| compound | space group | system | theory | result | experiment |
|---|---|---|---|---|---|
| ordered Ga₀.₄Al₀.₆P₀.₅Sb₀.₅ | Cm, monoclinic | As-for-P substitution (site 4 of 5), As doping level: 20% | HSE06 | lattice constant a 33.77 Å; lattice constant b 4.134 Å; lattice constant c 7.147 Å; mean distance from the doped site to its 4 nearest neighbours 2.486 Å; change in volume per atom 1.171 % | - |
| ZrSnS₃Se | C2/m, monoclinic | In-for-Sn substitution (next to 4 S and 2 Se), 1 out of 4 | r2SCAN | lattice constant a 12.89 Å; lattice constant b 7.429 Å; lattice constant c 7.409 Å; mean distance from the doped site to its 6 nearest neighbours 2.679 Å; change in volume per atom -0.018 % | - |
| CaCo₄Cu₃O₁₂ | Im3̄, cubic | Ni-for-Co substitution, 1 out of 8 | r2SCAN | lattice constant a 7.145 Å; mean distance from the doped site to its 6 nearest neighbours 1.971 Å; change in volume per atom 0.128 % | - |
| Y₂Cu₃InGa₄ | C222, orthorhombic | Al-for-Ga substitution (site 1 of 3), 1 out of 12 | r2SCAN | lattice constant a 5.780 Å; lattice constant b 5.808 Å; lattice constant c 10.67 Å; mean distance from the doped site to its 4 nearest neighbours 2.457 Å; change in volume per atom 0.065 % | - |
| NbCo₃ | R3̄m, rhombohedral | - | PBEsol | lattice constant a 5.092 Å; lattice constant c 18.49 Å; density 9.705 g/cm³; mean distance to the nearest neighbour 2.459 Å; shortest distance between two atoms 2.403 Å | - |
| Y₂Se₂Te | Immm, orthorhombic | P-for-Te substitution, 1 out of 7 | r2SCAN | lattice constant a 4.225 Å; lattice constant b 5.648 Å; lattice constant c 13.30 Å; mean distance from the doped site to its 4 nearest neighbours 2.932 Å; change in volume per atom -1.552 % | - |
| FeNi2W | P4/mmm | Mn substituting for Fe, 25% Mn | r2SCAN | lattice constant a 3.503 Å; lattice constant c 3.758 Å; mean distance from the doped site to its 12 nearest neighbours 2.539 Å; change in volume per atom 0.278 % | - |
| β-K2SO4-type Ba₂SiO₄ | - | Rb-for-Ba substitution (7-fold site), 1 out of 8 | r2SCAN | lattice constant a 7.535 Å; lattice constant b 5.888 Å; lattice constant c 10.32 Å; mean distance from the doped site to its 7 nearest neighbours 2.857 Å; change in volume per atom 2.255 % | - |
| ordered In₀.₇₅Al₀.₂₅P₀.₅As₀.₅ | C2, monoclinic | - | r2SCAN | lattice constant a 13.13 Å; lattice constant b 5.898 Å; lattice constant c 5.896 Å | - |
| Sn₆S₂SeTe₃ | C2/m, monoclinic | - | r2SCAN | lattice constant a 7.509 Å; lattice constant b 13.02 Å; lattice constant c 7.461 Å; density 5.988 g/cm³; mean distance to the nearest neighbour 2.995 Å; β of the conventional cell 109.7 ° | - |
| In2AlP3 | C222 | - | HSE06 | lattice constant a 5.761 Å; lattice constant b 17.24 Å; lattice constant c 5.749 Å | - |
| EuFCl | P4/nmm, tetragonal | - | PBEsol | lattice constant a 4.020 Å; lattice constant c 6.909 Å | a = 4.118, c = 6.972 Å |